When InP is calculated with GFN1-xTB (tight binding), the volume per atom is 26.7 Å³ per atom. Experiment gives it a volume of 25.27 Å³/atom (diffraction). We ran PET-OMAD-S (machine-learned potential) on rock-salt NaF (Fm-3m) and found that its volume per atom is 12.6 Å³ per atom. As measured, it has a volume of 12.49 Å³/atom (341 K, diffraction). When Ba2La2Cr4O11 (Cmmm) is calculated with PBE+U, the volume per atom is 13.2 Å³ per atom. When wurtzite GaAs (P63mc) is calculated with DFT (LDA), the volume per atom is 22.1 Å³ per atom. Experimentally, GaAs (F-43m) has a volume of 22.59 Å³/atom (diffraction). When HCrO2 (Cmcm, No. 63) is calculated with DFT-r2SCAN, the volume per atom is 8.4 Å³ per atom. Measurements on HCrO2 (Pmn21) find a volume of 7.82 Å³/atom (diffraction). When ferrite (Fe) is calculated with SevenNet-0 (machine-learned potential), the volume per atom is 11.5 Å³ per atom. As measured, it has a volume of 11.70 Å³/atom (8 K, diffraction). When NbGe2 (Fddd, No. 70) is calculated with DFT-PBE, the volume per atom is 16.5 Å³ per atom. When VO2 (I4/m, No. 87) is calculated with MACE-MPA-0 (machine-learned potential) (remark: doubtful: it relaxed to a cell whose proportions differ from the given one's by over 8%), the volume per atom is 12.8 Å³ per atom. Experiment gives VO2 (P21/c) a volume of 9.79 Å³/atom (diffraction). We ran DFT-PBEsol on GePtF6 (R-3m, No. 166) (remark: doubtful) and found that its volume per atom is 16.5 Å³ per atom. We ran PBE+D3(BJ) on AuInSe2 (P3m1, No. 156) and found that its volume per atom is 28.0 Å³ per atom. We ran DFT-PBEsol on SrLa2Sn3O9 (P-3m1) and found that its volume per atom is 14.4 Å³ per atom. When LiGaS2 (P3m1) is calculated with DFT (LDA), the volume per atom is 19.2 Å³ per atom. Measurements on LiGaS2 (Pna21) find a volume of 19.90 Å³/atom (diffraction).